Compound & Symmetry & System & experiment & Theory & Mean atomic volume [A^3/atom] \\
\hline
GaAl4Sb5 & I-4m2 & - & - & PBEsol & 29.2 \\
Si$_{3}$Ta$_{2}$C$_{2}$N$_{3}$ & R3m & at 16 GPa & - & PET-OMat-S (machine-learned potential) & 8.8 \\
PbSnS$_{2}$ & Amm2 & +0.5% biaxial strain in the (001) plane & - & rVV10 & 26.3 \\
Pb4SSe2Te & R3m & - & - & PET-MAD-S 1.6 (machine-learned potential) & 30.2 \\
MnFeSi$_{2}$ & P2$_{1}$ & - & - & PBEsol & 10.9 \\
SnCdTe$_{2}$ & R3m & - & - & r2SCAN & 40.3 \\
Mg2Zn3SSe4 & R3m & - & - & r2SCAN & 23.4 \\
PdCd & Pm$\bar{3}$m & - & PdCd (P4/mmm): volume = 16.64 Å³/atom (diffraction) & HSE06 & 17.2 \\
Rb$_{2}$LiAuH$_{6}$ & I4/mmm & - & - & HSE06 & 16.5 \\
rock salt magnesium telluride & - & +1% uniaxial strain along [001] & unstrained MgTe (P63mc): volume = 32.42 Å³/atom (diffraction) & r2SCAN & 26.4 \\
RhFe & I41/amd & - & RhFe (Pm-3m): volume = 13.41 Å³/atom (diffraction) & r2SCAN & 13.4 \\
V$_{2}$PdNi$_{3}$ & P4/mmm & - & - & r2SCAN & 12.0 \\